Task: estimate the HSE06@PBE result for a neutral vacant Al site (Va<sub>Al</sub>) (site 2 of 2) in aluminum selenide (Al<sub>2</sub>Se<sub>3</sub>) (Cc) (30 atoms/cell) (remark: doubtful).
Answer: calculated width of the largest electronic gap close to E<sub>F</sub> 1.235 eV
In experiments on undoped Al2Se3 (Cc), the band gap is 3.1 eV.

Q: What does DFT-PBEsol give for Si3CGe2 (I-4m2) (remark: doubtful)?
A: The mean density of states in a window of roughly ±0.2 eV centred on E<sub>F</sub> is 0.041 states/eV per atom.

Task: estimate the DFT-PBE result for ordered InAs<sub>0.5</sub>Sb<sub>0.5</sub> (Cm).
Answer: calculated energy gap 0.00 eV
Measurements on InAs0.5Sb0.5 (alloy, zinc blende, F-43m) find a band gap of 0.11 eV (film, 5 K, magneto-infrared transmission).

Task: estimate the DFT-PBEsol result for the (001) surface of GeO<sub>8</sub>SnTi<sub>2</sub> (Immm) (9.8 Å thick film).
Answer: valence band maximum below the vacuum level 7.19 eV